Q: What does DFT (r2SCAN) give for BaSrHf2O6 (R3m) (remark: doubtful)?
A: The hole mass (harmonic mean over directions) is 1.294 m_e.

Task: estimate the DFT (PBEsol) result for GaAlBN3 (P3m1) (at 5 GPa).
Answer: lowest optical phonon at the zone centre (negative if imaginary) 136.3 cm⁻¹

Q: What does DFT (PBE) give for Lu2Ru3Si5 (Ibam) (on the lattice of Lu2Co3Si5)?
A: The density of states within about 0.4 eV of the Fermi level is 0.324 states/eV per atom.

Task: estimate the PBE+D3(BJ) result for hexagonal gallium monosulfide.
Answer: elastic constant C33 38.84 GPa, elastic constant C44 9.66 GPa and Poisson's ratio (Hill average) 0.242
Measurements on GaS (P63/mmc) find a C33 of 38 GPa (Brillouin scattering by Polian et al.) and a C44 of 9.96 GPa.

Task: estimate the DFT (LDA) result for lonsdaleite (C) (P63/mmc) (-2% biaxial strain in the (0001) plane).
Answer: hole mass (harmonic mean over directions) 0.459 m_e
As measured, unstrained C (diamond, Fd-3m) has a hole mass of 0.75 m_e (300 K, density-of-states).

Task: estimate the PET-OMAD-S (machine-learned potential) result for ScGaN2 (R-3m) (on the lattice of ScInN2).
Answer: elastic constant C11 251.9 GPa, elastic constant C12 68.91 GPa, elastic constant C13 11.57 GPa, elastic constant C33 287.6 GPa and elastic constant C44 21.01 GPa

Task: estimate the PET-OMAD-S (machine-learned potential) result for Sr2InVS6 (Pmm2).
Answer: shear modulus (Hill average) 19.03 GPa and Young's modulus (Hill average) 50.52 GPa

Q: What does DFT (PBE) give for indium pyrosilicate (In2Si2O7) (C2/m) (+1.5% biaxial strain in the (100) plane)?
A: The lattice constant a is 6.648 Å, the lattice constant b is 8.885 Å, the lattice constant c is 4.837 Å, the density is 4.755 g/cm³, the mean distance to the nearest neighbour is 1.740 Å and the shortest distance from In to its first shell of neighbours is 2.161 Å.
In experiments on In2Si2O7 (C2/m), a = 6.626, b = 8.604, c = 4.707 Å (single crystal, 300 K, single-crystal X-ray diffraction, on the paper's own axes). In experiments on unstrained In2Si2O7 (C2/m), the density is 5112 kg/m³.

Q: What does DFT (PBE) give for CdZnO2 (R-3m)?
A: The energy relative to the P4/mmm structure is -64.08 meV/atom.

Q: What does GW (G0W0@PBE) give for strontium titanium trioxide (SrTiO3) (P4mm)?
A: The computed smallest direct gap is 3.886 eV.
Measurements on SrTiO3 (cubic perovskite, Pm-3m) find a smallest direct gap of 3.77 eV (single crystal, 300 K, spectroscopic ellipsometry).

Task: estimate the DFT (PBEsol) result for KLaTi2O6 (Pmm2).
Answer: volume 11.8 Å³/atom

Q: What does DFT (PBEsol) give for TaNbN2 (Pmm2)?
A: The longest distance from N to its first shell of neighbours is 2.234 Å.

Q: What does DFT (PBE) give for RuIr (P-6m2)?
A: The density of states within about 0.2 eV of the Fermi level is 0.925 states/eV per atom and the mean Fermi velocity is 5.345 10⁵ m/s.

Q: What does DFT (r2SCAN) give for EuAl2Si2 (P-3m1) (+1.5% uniaxial strain along [0001], other dimensions held) (remark: doubtful)?
A: The density of states within about 0.2 eV of the Fermi level is 0.513 states/eV per atom and the spin polarisation near the Fermi level is 78.40 %.

Task: estimate the DFT (PBEsol) result for MgSn4O5 (P63mc).
Answer: energy of formation -1.31 eV/atom

Task: estimate the rSCAN result for Cd2SeTe (P-4m2).
Answer: computed smallest direct gap 0.866 eV

Task: estimate the HSE06@PBE result for a sheet of WMoS4.
Answer: electron affinity 3.74 eV

Task: estimate the DFT (LDA) result for L12 Pt3Ag (Pm-3m) (+1.5% biaxial strain in the (110) plane) (remark: without LO-TO splitting).
Answer: top optical phonon 216 cm-1

Task: estimate the DFT (PBEsol) result for YVCoAu (Amm2) (at 5 GPa).
Answer: computed band gap 0.00 eV

Task: estimate the PBE0@PBE result for Ga2TeSe (P-6m2) (at 3 GPa).
Answer: computed smallest direct gap 1.466 eV
Experimentally, GaTe0.5Se0.5 (alloy, monoclinic, C2/m) has a band gap of 1.8 eV (nanostructure, photoluminescence).

Task: estimate the optB88-vdW result for ScNbCS (R3m) (remark: doubtful: it includes the strain energy of another functional's geometry).
Answer: energy of formation -1.27 eV/atom

Task: estimate the DFT (PBEsol) result for RuCuAl (Fmmm) (+1.6% uniaxial strain along [001]).
Answer: lattice constant a 4.621 Å, lattice constant b 7.597 Å, lattice constant c 9.105 Å, density 7.963 g/cm³, mean distance to the nearest neighbour 2.366 Å and shortest distance from Ru to its first shell of neighbours 2.349 Å

Task: estimate the DFT (r2SCAN) result for tetragonal monostrontium ruthenate (I4/mcm) (+1.2% uniaxial strain along [100]).
Answer: density of states within about 0.2 eV of the Fermi level 0.252 states/eV per atom, spin polarisation near the Fermi level -86.17 %, largest spin moment on one atom 1.431 μB, energy relative to the unstrained cell 1.049 meV/atom and uniaxial stress, positive in tension 2.387 GPa
When unstrained SrRuO3 (Pnma) is measured, the ordered moment is 1.4 μB (for Ru, neutron powder diffraction).

Q: What does DFT (PBE) give for TiPdAgAl (F-43m)?
A: The density of states within about 0.2 eV of the Fermi level is 0.545 states/eV per atom and the mean Fermi velocity is 2.398 10⁵ m/s.